Calculated properties

beta-trisilicon tetranitride(0001) surface, d_slab = 4.4 Å / HSE06@PBE / computed band gap E_g: 2.7 eV [lab value: bulk Si3N4 (amorphous): band gap 5.0 eV (298 K)]
SnSiGe2 [Pmm2] / AM05 / computed band gap E_g: 0.0 eV
1T-germanium(II) iodide, free-standing 2D crystal, number of layers: 4 / GGA-PBE / computed band gap E_g: 2.0 eV [lab value: bulk GeI2 (P-3m1): band gap 2.59 eV (optical measurement)]
Mg2ZnAl2Si3N8 [Pm] / r²SCAN / computed band gap E_g: 2.6 eV